DFT results

F12 H12 Li1 N3 Sn4 [P1] / HSEsol / enthalpy of formation -1.61 eV atom⁻¹
Al12 W1 [P3] / r2SCAN / enthalpy of formation -0.05 eV atom⁻¹
Al4 B12 Co26 La1 Li1 Ni14 [R3m] / r2SCAN / enthalpy of formation -0.23 eV atom⁻¹
Ga4 O16 Ti7 [P63/mmc] / r2SCAN / enthalpy of formation -2.74 eV atom⁻¹
O6 Te1 Zr2 [P21/c] / r2SCAN / enthalpy of formation -2.83 eV atom⁻¹
O25 Re2 Ti4 V4 [P-1] / r2SCAN+rVV10 / enthalpy of formation -2.53 eV atom⁻¹
Co2 Mg1 O14 Sr6 W1 [P4/n] / r2SCAN+U / enthalpy of formation -2.55 eV atom⁻¹
ordered KMgAs0.5P0.5 [P4mm] / HSE06 / enthalpy of formation -0.76 eV atom⁻¹
ScIn [Pm-3m] / r2SCAN / enthalpy of formation -0.51 eV atom⁻¹
Th2O2S [P-3m1] / r2SCAN / enthalpy of formation -3.30 eV atom⁻¹
Ta2FeNiGe2 [Pmn21] / r2SCAN / enthalpy of formation -0.35 eV atom⁻¹
NiAs-type VP [P63/mmc] / r2SCAN+rVV10 / enthalpy of formation -0.93 eV atom⁻¹; vs observed: formation enthalpy -255.2 kJ/mol (298 K, relative to red phosphorus)
Mn2GeTe4 [Pnma] / r2SCAN+rVV10 / enthalpy of formation -0.32 eV atom⁻¹
Co2WN3 [Cmc21] / r2SCAN / enthalpy of formation -0.09 eV atom⁻¹
Ba2 Cr4 Na1 P4 [I4mm] / r2SCAN+rVV10 / enthalpy of formation -0.73 eV atom⁻¹
As1 Mn1 [Fm-3m] / r2SCAN / enthalpy of formation -0.40 eV atom⁻¹; vs observed: As1 Mn1 (P63/mmc): formation enthalpy -59.9 kJ/mol (powder)
Ga2 N2 Ti3 [P-3m1] / r2SCAN / enthalpy of formation -1.29 eV atom⁻¹
K1 Nb1 O6 Te1 [P312] / r2SCAN / enthalpy of formation -2.00 eV atom⁻¹
Fe1 O10 Ta1 Ti3 [P42nm] / r2SCAN+U / enthalpy of formation -3.00 eV atom⁻¹
Ba1 O1 Sc2 [P-4m2], without spin polarization / r2SCAN / enthalpy of formation -1.50 eV atom⁻¹
Ga4 Sb2 Sn1 Te1 [I-42m] / r2SCAN+rVV10 / enthalpy of formation -0.19 eV atom⁻¹
Ti2TaN3 [P63/mmc], no spin / r2SCAN / enthalpy of formation -1.73 eV atom⁻¹
Mo3 N1 Te3 [R-3] / r2SCAN / enthalpy of formation -0.14 eV atom⁻¹
Cu16 Mg6 Si7 [Fm-3m] / PBEsol / enthalpy of formation -0.22 eV atom⁻¹
Hf1 Mg1 N2 [P3m1] / r2SCAN / enthalpy of formation -1.57 eV atom⁻¹
C1 Mo1 [P213] / r2SCAN / enthalpy of formation 0.70 eV atom⁻¹; vs observed: C1 Mo1 (phase not stated): formation enthalpy -2 kcal/mol (298 K)
H4 In1 Na1 [Cmcm] / r2SCAN / enthalpy of formation -0.04 eV atom⁻¹
K2 S3 Y2 [R-3m] / rev-vdW-DF2 / enthalpy of formation -1.75 eV atom⁻¹
As1 In1 O6 Si1 [C2] / HSE06 / enthalpy of formation -1.90 eV atom⁻¹
YAl3C3 [Pnma] / r2SCAN+rVV10 / enthalpy of formation -0.45 eV atom⁻¹
TiMo3N4 [P63mc] / r2SCAN / enthalpy of formation -0.82 eV atom⁻¹
ordered Mg0.75Hg0.25BeF4 [P-4] / r2SCAN / enthalpy of formation -3.31 eV atom⁻¹